Crystal & Symmetry & System & Functional & Remark & Theoretical E_g [eV] & expt. \\
\hline
strontium zinc oxide (SrZnO2) & #62 & - & DD-r²SCANH with spin-orbit coupling & - & 5.00 & SrZnO2 (Pnma): band gap = 3.95 eV (nanostructure, optical absorption edge) \\
sulvanite-type copper niobium sulfide & - & - & hybrid DFT (HSE06) & - & 2.63 & - \\
Na2MgCl4 & Pbam & - & evGW0 & - & 8.71 & - \\
TiAl3-type TaGa3 & - & - & DFT (r2SCAN) & - & 0.00 & - \\
Sr5Fe5O14 & #12 & - & hybrid DFT (HSE06) & - & 0.00 & - \\
BaErAuTe3 & #63 & - & hybrid DFT (HSE06) & 4f levels left out & 1.15 & - \\
Ag2CdSiSe4 & #31 & - & hybrid DFT (HSE06) & - & 1.45 & - \\
PrCuGe2 & Cmcm & - & DFT (r2SCAN) & 4f levels left out & 0.00 & - \\
Li3ScO3 & #148 & - & hybrid DFT (HSE06) & - & 6.48 & - \\
CaMn2F6 & P42/mnm & - & hybrid DFT (HSE06) & - & 5.23 & - \\
CuZn3O(PO4)2 & #12 & - & DFT (r2SCAN) & - & 1.22 & - \\
Ti32Ge8Si24B & #8 & no spin & DFT (r2SCAN) & - & 0.00 & - \\